Simulation summary

orthorhombic AlAsGa2Sb2 (Imm2), shear strain of +3% between the [001] and [100] directions by GLLB-SC → calculated lowest direct band-gap energy E_dir 0.317 eV
orthorhombic Ga2Se4Zn (Ama2), -0.5% equibiaxial strain in (001) by GGA-PBEsol → calculated lowest direct band-gap energy E_dir 0.780 eV [expt.: unstrained Ga2Se4Zn (defective stannite, I-42m): band gap = 2.44 eV (single crystal, 0 K, temperature-dependent optical absorption)]
cubic CaTiO3 (Pm-3m) by GGA-PBEsol → calculated lowest direct band-gap energy E_dir 2.336 eV [expt.: CaTiO3 (orthorhombic perovskite, Pnma): smallest direct gap = 3.5 eV (Gamma-Gamma, approximate)]
trigonal Al3As2P (P3m1), shear strain of +3% between the [11-20] and [0001] directions by PBE+D3 → calculated lowest direct band-gap energy E_dir 2.104 eV
tetragonal ordered SrZr0.5Ti0.5O3 (I4/m), at a pressure of 1.5 GPa by TPSS → calculated lowest direct band-gap energy E_dir 3.007 eV
SnSi3O8 (Cmmm), +2.4% uniaxial strain along [100] by HSE06@PBE → calculated lowest direct band-gap energy E_dir 5.250 eV
4H-CSi, -0.8% equibiaxial strain in (0001) by GW (G0W0@PBE) → calculated lowest direct band-gap energy E_dir 4.254 eV [expt.: unstrained CSi (cubic, F-43m): smallest direct gap = 6.0 eV (300 K)]
MgCdCu4Si2Se8 (Pm), +2% biaxial strain in the (001) plane by HSE06 → calculated lowest direct band-gap energy E_dir 1.720 eV
monoclinic ordered Hf0.5Zr0.5SSe (Cm), +2.25% axial strain in the [001] direction by GGA-PBE → calculated lowest direct band-gap energy E_dir 0.498 eV
hexagonal NSc (P63/mmc), starting from the NiAs-type structure by r²SCAN → calculated lowest direct band-gap energy E_dir 0.406 eV [expt.: NSc (rock-salt, Fm-3m): smallest direct gap = 2.1 eV]
MgO, +3% axial strain in the [111] direction by GW (G0W0@LDA) → calculated lowest direct band-gap energy E_dir 7.132 eV [expt.: unstrained MgO (rock salt, Fm-3m): band gap = 7.83 eV]
cubic perovskite BaO3Ti, -2.4% equibiaxial strain in (001) by LDA+U → calculated lowest direct band-gap energy E_dir 2.305 eV [expt.: unstrained BaO3Ti (Pm-3m): band gap = 3.41 eV (thermal gap from high-temperature equilibrium conductivity (above 600 C), conductivity minimum vs PO2)]